CuAl2PN4 (Pc)
functional: r2SCAN
shear modulus of elasticity: 116 GPa
elastic modulus: 295 GPa

alpha-quartz GeO2 (P3121)
functional: r2SCAN+U
volume: 14 Å³ per atom
experiment: volume 13.53 Å³/atom (diffraction)

Fe$_{9}$Pd$_{3}$N$_{2}$ (#164)
functional: r2SCAN
mass density: 8.54 g/cm^3
energy relative to competing phases: 40 meV per atom
cohesive energy: 4.65 eV atom⁻¹
electronic density of states at the Fermi level N(E$_{F}$): 0.53 per eV per atom

GeNbO (#12)
functional: r2SCAN
mass density: 6.67 g/cm^3
energy relative to competing phases: 292 meV per atom
cohesive energy: 5.65 eV atom⁻¹
electronic density of states at the Fermi level N(E$_{F}$): 0.30 per eV per atom